Computed values

wurtzite gallium phosphide (P6₃mc, No. 186), (101̄0) plane strained biaxially by -1.5% by r²SCAN => minimum optical phonon frequency ω_min at the Γ point (imaginary modes negative) 77.78 1/cm, average ε∞ 9.118, directionally averaged long-wavelength refractive index 3.020 [experiment: unstrained GaP (F-43m): electronic permittivity = 9.11 (300 K); unstrained GaP (sphalerite, F-43m): refractive index = 3.37]
Lu2BiAsO8 (C2), -2.4% biaxial strain in the (001) plane by PET-OMat-S (machine-learned potential) => E(ε) − E(0) 11.19 meV atom⁻¹, average in-plane stress (σxx + σyy)/2 (tensile > 0) -6.235 GPa
WLi₃O₃F₃ (R3, No. 146) by HSE06 => ΔHf -2.65 eV/atom
KBrCl2 (P63/mmc), on the lattice of RbBrCl2 by HSE06 => calculated band gap 3.76 eV
ordered In₀.₅Al₀.₅Cl₃ (C2, No. 5), (001) plane strained biaxially by +1% by M06-SX => calculated smallest valence-to-conduction band gap at the same k-point 5.736 eV
AlGa₅N₂P₄ (P3m1, No. 156) by r²SCAN => volume 17.2 Å^3/atom
NaNCO (R3m, No. 160), pressure: 7.5 GPa by r²SCAN => a 3.274 Å, unit cell dimension c 15.01 Å, calculated density 2.324 g/cm3, mean distance to the closest neighbouring atom 1.466 Å, minimum first-shell coordination distance d_min of O 1.221 Å, longest O–X distance (X = first-shell neighbor) 1.221 Å [experiment: NaNCO (F5_1 type, R3m) at ambient pressure: density = 1.937 g/cm³; NaNCO (R3m) at ambient pressure: a = 3.576, c = 15.1 Å]
HfPb2 (Cmcm) by PBEsol => volume 24.4 Å^3/atom
ordered Zr₂Se₀.₇₅S₀.₂₅ (Imm2, No. 44) by PBEsol => D(E) averaged from about 0.4 eV below to about 0.4 eV above EF 0.602 states/eV per atom, GH 59.91 GPa, E_Hill 153.9 GPa, largest normal-mode wavenumber at the simulation cell's Brillouin-zone center 292.1 1/cm, alloy formation enthalpy from the P63/mmc parent compounds Zr₂S and Zr₂Se 6.667 meV atom⁻¹, Poisson's ratio (Voigt–Reuss–Hill average) 0.284
ordered Mg₀.₇₅Zn₀.₂₅O (Pm3̄m, No. 221), pressure: 15 GPa by PET-OMat-S+D3(BJ) (machine-learned potential) => volume 8.8 Å^3/atom
Bi₂Mg₂NaCs (P4mm, No. 99) by PBEsol => calculated band gap 0.19 eV
MoHgSr₂O₆ (I4/m, No. 87) by PBEsol => effective mass of electrons 0.43 m_0
GaAl₃P₂Bi₂ (R3m, No. 160), (0001) plane strained biaxially by -0.75% by SG4 => E(ε) − E(0) 1.124 meV atom⁻¹, average in-plane stress (σxx + σyy)/2 (tensile > 0) -0.923 GPa
3R-TaSe2 (R3m) by rev-vdW-DF2 => volume 22.0 Å^3/atom [experiment: TaSe2 (P63/mmc): volume = 21.67 Å³/atom (diffraction)]
CdNiNb (F4̄3m, No. 216) by TM => D(E) averaged from about 0.2 eV below to about 0.2 eV above EF 1.629 states/eV per atom, ⟨vF⟩ 2.002 10⁵ m/s
Sc₂LaNC₂ (P3̄m1, No. 164), in the LaSc₂NO₂ lattice by MACE-MPA-0 (machine-learned potential) => minimum optical phonon frequency ω_min at the Γ point (imaginary modes negative) 103.4 1/cm
calcium sulfide (CaS) (P6₃/mmc, No. 194), uniaxial strain ε = -0.5% along [112̄0] by PBEsol => volume 22.6 Å^3/atom [experiment: unstrained CaS (Fm-3m): volume = 23.03 Å³/atom (diffraction)]
C49 titanium disilicide, uniaxial strain ε = +1.5% along [001] by PET-OMat-S (machine-learned potential) => minimum optical phonon frequency ω_min at the Γ point (imaginary modes negative) 181.9 1/cm
CsKAg2ZrS4 (P2) by MACE-MPA-0 (machine-learned potential) => ΔHf -1.02 eV/atom
Mg5ZnS3Se3 (R3) by PBEsol => effective mass of electrons 0.22 m_0
Cu₃Cs₃As₂ (R3̄m, No. 166) by r²SCAN+rVV10 => harmonic mean of the directional hole effective masses 1.015 m_0
Mn₃LiS₄F₂ (P3̄m1, No. 164), uniaxial strain ε = +2% along [112̄0] by r²SCAN => D(E) averaged from about 0.2 eV below to about 0.2 eV above EF 0.255 states/eV per atom, spin polarization near EF 96.37 %, highest spin moment of any atom 4.146 μ_B
CrTa₂Ti (P4/mmm, No. 123) by PBEsol => D(E) averaged from about 0.2 eV below to about 0.2 eV above EF 1.513 states/eV per atom, ⟨vF⟩ 3.454 10⁵ m/s
KLiCdTe2 (I-4m2), on the lattice of KLiMgTe2 by PBEsol => mean distance to the closest neighbouring atom 3.019 Å, avg. NN distance at the Cd site (4 neighbors) 2.836 Å